DFT results

HSEsol run on zincblende carborundum, +1% (001) biaxial strain finished: computed energy gap = 2.01 eV [expt.: unstrained SiC (3C, F-43m): band gap = 2.39 eV]
PET-OMat-S (machine-learned potential) run on gallium monoarsenide (GaAs), uniaxial strain ε = -2.4% along [110] finished: Tr(κL)/3 at 300 K = 33.18 W/mK, average lattice thermal conductivity of the isotopically pure crystal at 300 K = 33.82 W/mK [expt.: unstrained GaAs (F-43m): thermal conductivity = 0.46 W/(cm K) (high resistivity)]
DFT (PBEsol) run on TiMoN2 [P-6m2] finished: heat of formation = -1.13 eV/atom
SevenNet-l3i5 (machine-learned potential) run on IrPtNiAl3 [P4mm] finished: arithmetic mean of the Voigt and Reuss shear moduli = 26.87 GPa, Young's modulus (Voigt–Reuss–Hill average) = 76.96 GPa, C11 = 202.5 GPa, C12 = 181.6 GPa, C13 = 183.2 GPa, C33 = 195.4 GPa
DFT (PBEsol) run on WGeSi [I4mm] finished: electrical resistivity at 300 K = 15.4 uOhm cm
r2SCAN meta-GGA run on B2 ZrRu [Pm-3m] finished: C44 = 68.87 GPa, orientationally averaged unscreened plasma frequency = 4.770 eV, ρ × λ (directional average) = 17.51 10⁻¹⁶ Ω m², Poisson's ratio (Voigt–Reuss–Hill average) = 0.301, polycrystalline P-wave velocity = 5.800 km/s, isotropic aggregate VS = 3.095 km/s
r2SCAN meta-GGA run on NbRuSi [F-43m] finished: density of states within about 0.2 eV of the Fermi energy = 1.198 states/eV per atom, average band velocity magnitude at EF = 3.233 10⁵ m/s
DFT (PBEsol) run on chalcopyrite CuGaTe2 [I-42d] finished: bulk modulus B = 56 GPa [expt.: bulk modulus = 51.5 GPa (from speeds of sound)]
PBEsol+D3(BJ) run on distrontium nitride (Sr2N) [R-3m] (remark: doubtful: it includes the strain energy of another functional's geometry) finished: heat of formation = -0.72 eV/atom
DFT (PBEsol) run on B2 CaPd finished: V/N = 20.9 Å3/atom
DFT (PBE) run on B2 TiRu [Pm-3m], +2% (110) biaxial strain (remark: without LO-TO splitting) finished: top zone-centre optical mode = 214 cm⁻¹
DFT-LDA run on CdO [Fm-3m] finished: bulk modulus B = 163 GPa [expt.: bulk modulus = 148 GPa (monteponite, 298 K, isothermal, K' fixed at 4)]